We ran r2SCAN+U on MnCr2O6 (P21) and found that its largest atomic moment is 2.72 μB, its magnetisation is 0.97 T, its size of the spin polarisation at Fermi level is 100 % and its lead of parallel spins over the best other order is 12.5 meV per magnetic atom.
We ran r2SCAN+U on tetragonal CsFeO<sub>2</sub> (P4<sub>1</sub>2<sub>1</sub>2) and found that its largest atomic moment is 3.67 μB, its magnetisation is 0.00 T and its lead of parallel spins over the best other order is -354.8 meV per magnetic atom. When CsFeO2 (Pbca) is measured, the ordered moment is 3.9 μB (for Fe, neutron powder diffraction).
We ran r2SCAN meta-GGA on hexagonal YReSi (P-62m) and found that its largest atomic moment is 0.44 μB, its magnetisation is 0.14 T, its size of the spin polarisation at Fermi level is 51 % and its lead of parallel spins over the best other order is 3.4 meV per magnetic atom.
When orthorhombic BeVSiO<sub>4</sub> (Cmcm) is calculated with r2SCAN+U, the largest atomic moment is 2.20 μB, the magnetisation is 0.00 T and the lead of parallel spins over the best other order is -255 meV per magnetic atom.
We ran DFT (PBE) on tetragonal Ti<sub>5</sub>Fe<sub>4</sub>Al<sub>7</sub> (P4mm) and found that its largest atomic moment is 0.26 μB, its magnetisation is 0.02 T, its size of the spin polarisation at Fermi level is 1 % and its lead of parallel spins over the best other order is -0.3 meV per magnetic atom.
We ran r2SCAN meta-GGA on monoclinic BaCr<sub>3</sub>O<sub>6</sub> (C2/m) (remark: the magnetic order is undecided) and found that its largest atomic moment is 2.19 μB, its magnetisation is 0.00 T, its size of the spin polarisation at Fermi level is 0.0 % and its lead of parallel spins over the best other order is -3 meV per magnetic atom.
We ran r2SCAN+rVV10 on U2Cu2As3O (P4/nmm) and found that its largest atomic moment is 2.26 μB, its magnetisation is 0.40 T, its size of the spin polarisation at Fermi level is 86 % and its lead of parallel spins over the best other order is 6 meV per magnetic atom.
When tetragonal manganese(II) oxide (P4<sub>2</sub>/mnm) is calculated with r2SCAN+U, the largest atomic moment is 3.99 μB, the magnetisation is 0.00 T and the lead of parallel spins over the best other order is -126 meV per magnetic atom. When MnO (phase not stated) is measured, the ordered moment is 4.58 μB (for Mn, type-II antiferromagnetic phase).
When Ag2 Ga1 Mn1 Te4 (#82) is calculated with r2SCAN meta-GGA, the largest atomic moment is 4.19 μB, the magnetisation is 0.19 T, the size of the spin polarisation at Fermi level is 100 % and the lead of parallel spins over the best other order is 61 meV per magnetic atom.
When Cr2P2O7 (C2/m) is calculated with r2SCAN+rVV10, the largest atomic moment is 3.09 μB, the magnetisation is 0.00 T and the lead of parallel spins over the best other order is -9 meV per magnetic atom.
We ran r2SCAN+rVV10 on monoclinic Fe<sub>2</sub>O<sub>3</sub>(OH) (C2/m) and found that its largest atomic moment is 3.76 μB, its magnetisation is 0.00 T, its size of the spin polarisation at Fermi level is 89 % and its lead of parallel spins over the best other order is -173 meV per magnetic atom.
We ran r2SCAN meta-GGA on monoclinic Na<sub>2</sub>FeO<sub>2</sub>(OH) (Cc) and found that its largest atomic moment is 3.56 μB, its magnetisation is 0.00 T and its lead of parallel spins over the best other order is -186 meV per magnetic atom.